Simulation summary

We ran HSE06 on KGaTe₂ in #122 and found that its atomic volume is 37.0 A^3/atom.
When LiYSiO₄ in #14 is calculated with r2SCAN, the D_calc is 3.76 g/cm3, the energy relative to the most stable decomposition products is -8 meV per atom and the atomization energy per atom is 6.36 eV per atom.
We ran r2SCAN on Ba₃VO₆ in #36 (remark: the magnetic order is undecided) and found that its magnetization M is 0.10 Bohr magnetons per atom.
We ran r2SCAN on Heusler Co₂TiAl and found that its magnetization M is 0.00 Bohr magnetons per atom. Measurements on it find a saturation moment per atom of 0.185 μB.
We ran the study of doping limits (r²SCAN, against HSE06's band edges) on Cu₂ZnSiSeS₃ in #8 and found that its EC − EF at the n-type doping limit is 1.46 eV, its p-type pinning level E_pin − E_VBM is 0.18 eV and its lesser of the p-type doping limit above EV and the n-type doping limit below EC is 0.18 eV.
When PtAu₂ in #164 is calculated with r²SCAN+rVV10, the modulus of rigidity (G) is 41 GPa and the Young's modulus E is 115 GPa.
We ran r²SCAN's bands with HSE06's correction to the gap (with spin-orbit coupling) on In₃AlO₆ in #148 (temperature: 300, carriers: electrons, doping: 19) and found that its calculated band-gap energy (incl. SOC) is 3.34 eV.
We ran r2SCAN on LaNiCuSn₂ in #129 and found that its atomic volume is 20.8 A^3/atom.
We ran r²SCAN+rVV10 on HgIn₂Se₃ in #12 and found that its D_calc is 5.90 g/cm3, its energy relative to the most stable decomposition products is 55 meV per atom and its atomization energy per atom is 2.85 eV per atom.
When HgAu₂GeTe₃S in #8 is calculated with r²SCAN+rVV10, the heat of formation is -0.04 eV per atom.
We ran r2SCAN on the (0 1 0) surface plane of Cd₁₅Be₈TaO₂₄ in #1 and found that its E_surf is 0.70 J/m2.
We ran r²SCAN+U on Ca4Fe3CrO10 in P21/c and found that its calculated band gap is 1.79 eV.
When Cs₂ZnSnTe₄ in #121 is calculated with r2SCAN, the modulus of rigidity (G) is 10 GPa and the Young's modulus E is 24 GPa.
We ran r²SCAN+rVV10 on TlYTe₂ in #166 and found that its heat of formation is -1.25 eV per atom.
When BiAl(BO₃)₂ in #5 is calculated with r²SCAN+rVV10, the modulus of rigidity (G) is 26 GPa and the Young's modulus E is 62 GPa.
We ran BEEF-vdW on TaNbS₄ in #6 (compare: mixture) and found that its energy of formation ΔEf at the BEEF-vdW level is -1.041 eV per atom, its BEEF-vdW ensemble standard deviation of the formation energy is 0.106 eV per atom, its spread in the energy relative to the mixture of competing phases is 6 meV per atom and its proportion of ensemble members predicting it to be more stable than the competing-phase mixture is 71 %.
We ran r²SCAN, against HSE06's band edges on Sb_{Si} in moganite (silicon(IV) oxide) in #15 and found that its donor level below the CBM is 4.27 eV, its acceptor ionization energy is 4.38 eV, its ionization energy of the deepest defect level, measured from the nearer band edge is 3.51 eV, its defect-related photoluminescence (PL) peak energy is 2.66 eV and its classical capture barrier is 1.11 eV.
We ran r²SCAN, with a whole hole on Y₅Ge₂O₁₂ in #12 (element: O, hole: whole) and found that its cross-section σ at the first oxygen K-edge NEXAFS peak with a full 1s hole is 0.923 Mb.
We ran r2SCAN on BaY2O4 in Pnma and found that its self-trapped hole (STH) level above Ev is 1.60 eV and its self-trapping energy EST of a hole is 0.464 eV.
We ran r2SCAN on Rb₂ZnGeTe₄ in #121 and found that its bulk modulus B0 is 19 GPa.
We ran HSE06 on TlPb2TaO6 in C2/m and found that its calculated band gap is 2.62 eV.
When Ga₅As₃Te₃ in #25 is calculated with HSE06, the magnetization M is 0.00 Bohr magnetons per atom.
We ran r2SCAN on the (01-12) surface plane of PtGe₆₄ in #166 and found that its E_surf is 1.05 J/m2.
We ran r2SCAN on the (1 0 0) surface plane of CsBe₄(BO₃)₃ in #62 and found that its E_surf is 0.74 J/m2.